r2SCAN+D4 predicts that Cs2SrF4 in #139 (at 4 GPa) has a V/N of 21.7 Å³/atom.

DFT (r2SCAN) gives Hf3Ge3N8 in R-3m (+1.5% biaxial strain in the (11-20) plane) a V/N of 11.9 Å³/atom.

AM05+U predicts that YIr3B2 in #191 has a V/N of 13.2 Å³/atom. Measurements on YIr3B2 (C2/m) find a volume of 13.18 Å³/atom (diffraction).

r2SCAN+SOC gives ZrTiZn2Si4 in #99 a V/N of 15.0 Å³/atom.

PET-OMat-S (machine-learned potential) predicts that Sc2NbZn in #123 (-1.2% isotropic strain within the (100) plane) has a V/N of 19.4 Å³/atom.

DFT (r2SCAN) gives Li2CdSnTe3Se in #8 a V/N of 31.1 Å³/atom.

r2SCAN+SOC predicts that YZrIr2Al in #119 (-2.4% strain applied along the [001] axis) has a V/N of 19.8 Å³/atom.

PET-OMAD-S (machine-learned potential) gives HfZrIn in #194 a V/N of 21.3 Å³/atom.

DFT (r2SCAN) gives NaAg2Cl3 in #71 a V/N of 23.1 Å³/atom.

DFT (r2SCAN) predicts that Ga4Al2N4SbP in #8 (+3% isotropic strain within the (100) plane) has a V/N of 15.3 Å³/atom.

r2SCAN+D3(BJ) gives TiSTe in P-6m2 a V/N of 22.9 Å³/atom.

DFT (r2SCAN) gives PbGe in #8 (at 3 GPa) a V/N of 29.7 Å³/atom.

WC predicts that TaWSi2As2 in #99 has a V/N of 15.6 Å³/atom.

DFT-PBEsol gives V2MoRe in F-43m a V/N of 13.9 Å³/atom.

PET-OMAD-S (machine-learned potential) predicts that Ba2GaNbO6 in #225 has a V/N of 13.0 Å³/atom.

r2SCAN0 predicts that CdSnTeO6 in #149 has a V/N of 12.7 Å³/atom.

DFT-PBEsol predicts that titanium cobalt antimonide in #129 has a V/N of 15.9 Å³/atom.

DFT (LDA) gives Ru2Al3 in #139 (-2% strain applied along the [100] axis) a V/N of 13.1 Å³/atom.

DFT-PBEsol predicts that Al2PSb in #156 (+2% isotropic strain within the (0001) plane) has a V/N of 25.2 Å³/atom.

DFT (r2SCAN) gives zirconium monotelluride in #129 a V/N of 26.4 Å³/atom. As measured, ZrTe (P-6m2) has a volume of 23.63 Å³/atom (diffraction).

DFT-PBEsol gives Cu2NiSiSe2Te2 in #5 a V/N of 21.9 Å³/atom.

PET-MAD-S 1.6 (machine-learned potential) gives AlB4N5 in #82 (+4.5% isotropic strain within the (001) plane) a V/N of 7.1 Å³/atom.

rigid-ion Morse (force field) gives Sr3BaO4 in #221 a V/N of 18.0 Å³/atom.

r2SCAN+D3(BJ)-ATM predicts that Cs4Cu3Ag in #25 (+1% isotropic strain within the (001) plane) has a V/N of 38.8 Å³/atom.

hybrid DFT (HSE06) predicts that BaZrV2O8 in #164 has a V/N of 16.7 Å³/atom.

DFT (r2SCAN) predicts that Mg2HgZn2Se5 in R3m has a V/N of 25.4 Å³/atom.

DFT (r2SCAN) gives potassium peroxide in #189 a V/N of 17.9 Å³/atom. When KO (Cmce) is measured, the volume is 19.10 Å³/atom (diffraction).

DFT-PBEsol gives CaAg2Ga3 in #191 a V/N of 18.8 Å³/atom.

rSCAN gives BaInBi in #156 a V/N of 38.3 Å³/atom.

DFT (LDA) predicts that MgLaCoAl2 in #123 has a V/N of 19.1 Å³/atom.

rVV10 gives Pt2SnPdSe8 in #2 a V/N of 22.8 Å³/atom.

r2SCAN+rVV10 gives MgNi2Al in #123 (+2.25% strain applied along the [110] axis) a V/N of 12.8 Å³/atom.